| Crystal | Symmetry | Theory | V/N [A^3/atom] | experiment |
|---|---|---|---|---|
| Ba4MnRe2O12 | R-3m | r2SCAN | 14 | - |
| CuCrP2Se6 | C2 | r2SCAN+rVV10 | 22 | - |
| SiAs4Te7 | P-3m1 | r2SCAN+D4 | 28 | - |
| Hf5Rh3 | P4/mmm | r2SCAN | 18 | - |
| La3Pd4Zn4 | Immm | r2SCAN+rVV10 | 20 | - |
| BaVN2 | Cmce | r2SCAN | 17 | - |
| CrGeO4 | Cmmm | r2SCAN+U | 9 | - |
| ScAlB4 | P6/mmm | r2SCAN+rVV10 | 9 | - |
| LaIr5 | P6/mmm | r2SCAN | 18 | volume 17.63 Å³/atom (diffraction) |
| Ni6Zn2B | Fm-3m | r2SCAN+rVV10 | 11 | - |
| LaVO3 | Pnma | r2SCAN+U+rVV10 | 12 | volume 12.08 Å³/atom (diffraction) |
| Y4N3 | R-3m | PBEsol | 17 | - |
| NaZn(SO4)F | C2/c | r2SCAN+U | 12 | - |
| Zr2GaO | P63/mmc | r2SCAN | 16 | - |
| NaSbBr4 | P2/c | r2SCAN+rVV10 | 31 | - |
| Nb2Te2Se | P2_1/m | r2SCAN+rVV10 | 23 | - |